GFN1-xTB (tight binding) predicts that ZrSe2 (space group R3m) (remark: doubtful: it relaxed to a cell whose proportions differ from the given one's by over 8%) has a lowest zone-centre optic mode frequency (negative when imaginary) of 83.32 cm⁻¹. PET-OMat-S (machine-learned potential) gives LaLu2Ga2 (space group I4/mmm) a formation energy from the elements of -0.4 eV atom⁻¹. PBEsol predicts that SrCuZnGa (space group R3m) has a volume per atom of 21 Å³ per atom. r2SCAN gives LaO2 (space group I4/mmm) a volume per atom of 14 Å³ per atom. PBEsol gives MgHgZnSSe2 (space group Cc) a volume per atom of 24 Å³ per atom. HSE06 predicts that Lu2FeZnO6 (space group R-3) (remark: doubtful) has a calculated band gap of 3.0 eV. HLE16 predicts that Ga5P2As3 (space group R3m) (on the lattice of In5P2As3) has a calculated band gap of 0.0 eV. When unstrained GaAs0.6P0.4 (alloy, F-43m) is measured, the band gap is 1.91 eV (300 K). r2SCAN predicts that BaLaCoS4 (space group I4mm) (remark: without LO-TO splitting) has a maximum zone-center phonon frequency (no LO-TO splitting) of 414 cm⁻¹. PBEsol predicts that Ca3AuSn2 (space group P4/mmm) has a B0 of 47 GPa. HSE06 gives Cu4Zn3Al (space group I4/mmm) a formation energy from the elements of -0.2 eV atom⁻¹. PET-OMAD-S (machine-learned potential) predicts that Cd3MgS3Te (space group R3m) has a G_VRH of 16.12 GPa, an E_VRH of 43.85 GPa, an elastic stiffness constant C11 of 77.17 GPa, an elastic stiffness constant C12 of 41.23 GPa, an elastic stiffness constant C13 of 37.43 GPa and an elastic stiffness constant C33 of 84.34 GPa. r2SCAN gives Mo3TiC2Sn2 (space group P3m1) a room-temperature resistivity of 38 μΩ-cm. MACE-MPA-0 (machine-learned potential) predicts that Al4InP3Se3 (space group Pmm2) has a G_VRH of 27.38 GPa, an E_VRH of 69.94 GPa, a polycrystalline Poisson's ratio ν (Hill average) of 0.277, a longitudinal wave velocity of the polycrystalline aggregate of 5.077 km s⁻¹, a transverse sound velocity vt of the polycrystalline aggregate of 2.818 km s⁻¹ and an elastic Debye temperature θD of 323.1 K. rVV10 predicts that VTaCSe2 (space group P3m1) (+1.5% biaxial strain in the (11-20) plane) has a density of electronic states g(E) within roughly 0.2 eV on either side of the Fermi level of 0.255 states/eV per atom, an E_strained − E_unstrained of 3.671 meV per atom and a mean in-plane stress (negative in compression) of 2.245 GPa. PBEsol predicts that YGe2 (space group I4/mmm) has a volume per atom of 22 Å³ per atom. LDA gives rock-salt TiC (space group Fm-3m) (+2% uniaxial strain along [111]) (remark: without LO-TO splitting) a maximum zone-center phonon frequency (no LO-TO splitting) of 560 cm⁻¹. PBEsol gives SrAg2SiS4 (space group I222) a volume per atom of 21 Å³ per atom. HSE06+D3(BJ) gives Ta2Te (space group P4/nmm) a volume per atom of 20 Å³ per atom. r2SCAN gives Li2RbPSe3S (space group Cm) an average high-frequency dielectric constant of 4.250 and an isotropically averaged refractive index n(λ → ∞) of 2.062. r2SCAN predicts that BaCaCu2Zn2 (space group P-3m1) has a crystallographic density Dx of 5.214 g cm⁻³, a nearest-neighbor distance averaged over all atoms of 2.796 angstrom, a lattice constant a of 4.422 angstrom, a c lattice constant of 8.187 angstrom and an avg. NN distance at the Cu site (3 neighbors) of 2.553 angstrom. DD-RSH-CAM predicts that Ruddlesden-Popper Ba2SnO4 (-0.8% biaxial strain in the (001) plane) has a calculated smallest direct gap of 6.140 eV. r²SCAN+rVV10 predicts that BaSeO4 (space group I41/amd) (on the lattice of SrSeO4) has a calculated band gap of 5.2 eV. PBEsol predicts that Ca4RuIr3Ga2Si2 (space group Fmm2) has a formation energy from the elements of -0.7 eV atom⁻¹. r²SCAN+D3(BJ) gives ordered PtSe1.2Te0.8 (space group P3m1) (at 0.5 GPa) a lattice constant a of 3.873 angstrom, a c lattice constant of 25.21 angstrom, a crystallographic density Dx of 9.935 g cm⁻³, a nearest-neighbor distance averaged over all atoms of 2.584 angstrom, a shortest Se–X distance (X in the first shell) of 2.550 angstrom and a first-shell Se bond distance (max.) of 2.573 angstrom. TM predicts that RbCdIrBr6 (space group P312) has a CBM effective mass of 2.36 m_e. HSE06 predicts that ordered Sn0.25Si0.75 (space group Cm) has a lattice constant a of 13.37 angstrom, a lattice constant b of 4.035 angstrom, a c lattice constant of 7.015 angstrom, a crystallographic density Dx of 3.616 g cm⁻³, a nearest-neighbor distance averaged over all atoms of 2.413 angstrom and an interaxial angle β in the conventional cell of 99.84 degrees. HSE06 gives V2Al (space group I4/mmm) a formation energy from the elements of -0.3 eV atom⁻¹. BLYP predicts that Cd4SnTe5 (space group R-3m) (on the lattice of Pb4SnTe5) has a density of electronic states g(E) within roughly 0.2 eV on either side of the Fermi level of 0.284 states/eV per atom. r2SCAN predicts that RbNaZn2Sb2 (space group P-3m1) (on the lattice of RbNaZn2As2) has a nearest-neighbor distance averaged over all atoms of 2.741 angstrom and an avg. NN distance at the Sb site (3 neighbors) of 2.452 angstrom. PET-OMAD-S (machine-learned potential) gives TaCuAl (space group I4mm) a volume per atom of 14 Å³ per atom. PET-OMat-S (machine-learned potential) predicts that SrLaAg2As2 (space group P-3m1) has a G_VRH of 29.70 GPa, an E_VRH of 75.54 GPa, an elastic stiffness constant C11 of 113.7 GPa, an elastic stiffness constant C12 of 46.04 GPa, an elastic stiffness constant C13 of 34.87 GPa and an elastic stiffness constant C33 of 63.38 GPa. PBEsol gives ordered Mg0.5Cd0.5O (space group Pmmn) a volume per atom of 11 Å³ per atom.